Simulation summary

1. CaV2O5 in Pmmn: DFT-r2SCAN (remark: not the ground state) cell parameter a 3.568 angstrom, b-axis lattice constant 11.30 angstrom, lattice constant c 4.959 angstrom [experiment: a = 3.6 Å (X-ray diffraction, on the paper's own axes)]
2. ZrIBr2 in Cmcm, selenium replacing bromine, 1 out of 16: r²SCAN+D3(BJ) cell parameter a 11.79 angstrom, b-axis lattice constant 7.232 angstrom, lattice constant c 6.356 angstrom, avg. dopant–NN distance (2 neighbors) 2.561 angstrom, change in average atomic volume 0.187 %
3. La6Ga2NO in I4/mmm, zirconium replacing lanthanum, 1 out of 18: DFT-PBEsol cell parameter a 7.041 angstrom, lattice constant c 9.699 angstrom, avg. dopant–NN distance (2 neighbors) 2.188 angstrom, change in average atomic volume -1.911 %
4. Zr5FeSb3 in P63/mcm, cobalt replacing iron, 1 out of 4: DFT-PBEsol cell parameter a 8.540 angstrom, lattice constant c 5.726 angstrom, avg. dopant–NN distance (8 neighbors) 2.642 angstrom, change in average atomic volume -0.042 %
5. MgSn2O3 in Pmmn: r²SCAN+D3(BJ) cell parameter a 3.782 angstrom, b-axis lattice constant 11.37 angstrom, lattice constant c 4.759 angstrom
6. RbPt2S3 in R-3m, cobalt replacing platinum (6-fold site), 1 out of 8: DFT-PBEsol cell parameter a 6.992 angstrom, lattice constant c 20.06 angstrom, avg. dopant–NN distance (6 neighbors) 2.279 angstrom, change in average atomic volume -1.729 %
7. MoNi2Si3 in R3m, rhenium replacing molybdenum, 1 out of 4: DFT-r2SCAN cell parameter a 3.736 angstrom, lattice constant c 20.21 angstrom, avg. dopant–NN distance (10 neighbors) 2.610 angstrom, change in average atomic volume -0.350 %
8. Rb2HgO2 in I4/mmm, lithium replacing mercury, 1 out of 9: DFT-r2SCAN cell parameter a 4.123 angstrom, lattice constant c 14.21 angstrom, avg. dopant–NN distance (2 neighbors) 1.789 angstrom, change in average atomic volume -0.829 %
9. CaFe2SiP in I4mm: DFT-r2SCAN cell parameter a 3.873 angstrom, lattice constant c 9.726 angstrom, crystal density 4.798 g cm⁻³, mean distance to the closest neighbouring atom 2.374 angstrom, average bond length from Fe to its 4 closest atoms 2.216 angstrom
10. Pb3Sn2HgTe6 in Pm, arsenic replacing tellurium (next to 5 Pb and 1 Sn), 1 out of 12: DFT-r2SCAN (remark: doubtful: the cells may differ in a second way, such as a distortion that only some of them made, so their differences needn't come from the stated change) cell parameter a 7.947 angstrom, lattice constant c 11.04 angstrom
11. Y3ScIn4 in P4/mmm: DFT-r2SCAN cell parameter a 3.684 angstrom, lattice constant c 14.98 angstrom
12. Ba2Se3 in Cmc21: DFT-PBEsol cell parameter a 8.487 angstrom, b-axis lattice constant 8.807 angstrom, lattice constant c 8.412 angstrom, crystal density 5.405 g cm⁻³, mean distance to the closest neighbouring atom 2.888 angstrom, minimum atomic pair distance r_min 2.526 angstrom